Computed values

SnF4 (#139) by r2SCAN+rVV10 → density ρ 5.11 g/cm³, atomisation energy per atom 4.08 eV/atom; vs measured: density 4.78 g/cm³ (292 K), cohesive energy 3.69 eV per atom (heats of formation)
MgZr2Ir2 (#139) by DFT (r2SCAN) → density ρ 11.16 g/cm³, formation energy ΔE_cp relative to the most competing phases 151 meV/atom, atomisation energy per atom 6.12 eV/atom, density of states at the Fermi level 0.58 per eV per atom
2H Cu3Al martensite by r2SCAN, from the Fermi surface → mean free-carrier plasma frequency ω_pl 8.05 eV
CoPd7 (I4/mmm) by DFT (r2SCAN) → total magnetic moment per atom 0.55 μB/atom
ordered MgTe0.75Se0.25 (#215) by r2SCAN+rVV10 → rigidity modulus 14 GPa, tensile modulus 38 GPa
half-Heusler LiMgBi, neutral Mg vacancy (V_Mg) by DFT (r2SCAN) → total magnetic moment difference (cell with one vacancy minus perfect cell) 0.00 μB
Fe3Ir4 (#139), (107) face by DFT (r2SCAN) → vacuum work function 5.11 eV
InGa2N3 (P63mc) by DFT (r2SCAN) → total magnetic moment per atom 0.00 μB/atom
La3PtSi3 (#44) by r2SCAN+rVV10 → V/N 24.2 Å³ per atom
ordered In0.5Al0.5N (#26), Sr substitutional on Al (Sr_Al) by the study of a defect (r2SCAN, against HSE06's band edges) → defect formation energy at mid-gap under the most favorable growth conditions 3.52 eV
AlHf4N3 (#194), single magnesium impurity atom by DFT (r2SCAN) → E_sol(Mg_Hf) -0.02 eV, heat of solution of magnesium on the hafnium sublattice at the solubility limit -0.02 eV, relaxation volume of Mg on the Hf site -2.9 Å3
ordered ScSe0.5S0.5 (#160) by DFT (r2SCAN) → V/N 19.0 Å³ per atom
CeSn3 (Pm-3m) by the RPA on formation and cohesion (on r2SCAN's orbitals) (remark: from white Sn) → formation energy E_f at the RPA level -0.56 eV/atom; vs measured: formation enthalpy -234.4 kJ/mol (powder, direct calorimetry)
CuIn5S8 thiospinel by r2SCAN+rVV10 → V/N 21.8 Å³ per atom
Zn3TeSe2 (P3m1), (01-14) surface by r2SCAN+rVV10 → E_surf 0.48 J/m2
Cu8Mg16PdIn7Se32 (#1) by r2SCAN+rVV10 → density ρ 4.50 g/cm³, formation energy ΔE_cp relative to the most competing phases 66 meV/atom, atomisation energy per atom 3.60 eV/atom, density of states at the Fermi level 0.11 per eV per atom
ZrSn2 (#180), (11-21) face by DFT (r2SCAN) (remark: on (11−21), next to Zr) → ΔE‡_diss(NH3*, r²SCAN) 1.15 eV, NH3 dissociation TS energy (r2SCAN) -0.135 eV
AlIr2O6 (#136) by DFT (r2SCAN) → bulk modulus K 274 GPa
TaNiB (#63), (010) face, no spin by r2SCAN+rVV10 → E_surf 3.39 J/m2
double perovskite Sr2NdTaO6 by the study of doping limits (r2SCAN, against HSE06's band edges) → upper limit of the Fermi level under n-type doping, measured down from the CBM 0.88 eV, p-type doping limit relative to the valence band maximum 1.75 eV, doping limit (lesser of n-type and p-type) 0.88 eV
Ba3Er2O5Cl2 (#139), (100) face, atoms: as cut by DFT (r2SCAN) (remark: 4f levels left out) → ionization energy (IE) calculated with a semilocal XC functional 4.42 eV, semilocal EA 0.19 eV
Nb6V3Ni3C2 (#44), (101) face by DFT (r2SCAN) → hydrogen adsorption energy calculated with the r²SCAN functional -1.16 eV
A15 Nb3Si (#223) by DFT (PBEsol) → V/N 16.2 Å³ per atom; vs measured: Nb3Si (Pm-3m): volume 18.79 Å³/atom (diffraction)
Zr5BN4 (#87), (001) face, slab: large by RPBE → DFT (RPBE) adsorption energy for F* -1.728 eV